At the optB86b-vdW level, LiSn2As2 [R-3m] shows a volume per atom of 23.5 Å3/atom.
In experiments on FeGe (P213), the volume is 12.89 Å³/atom (diffraction). At the r2SCAN meta-GGA level, hexagonal FeGe [P6/mmm] shows a volume per atom of 14.7 Å3/atom.
Measurements on AgGaS2 (I-42d) find a highest zone-centre phonon of 368 cm⁻¹ (a transverse E mode). According to HSE06+D3, chalcopyrite AgGaS2 (remark: without LO-TO splitting) has a highest Γ-point phonon frequency of 383 1/cm.
At the optB86b-vdW level, Li2Mo2O5(SeO3)2 [No. 31] shows a unit-cell edge length a of 8.291 Å, a unit cell dimension b of 16.682 Å and a lattice parameter c of 19.241 Å.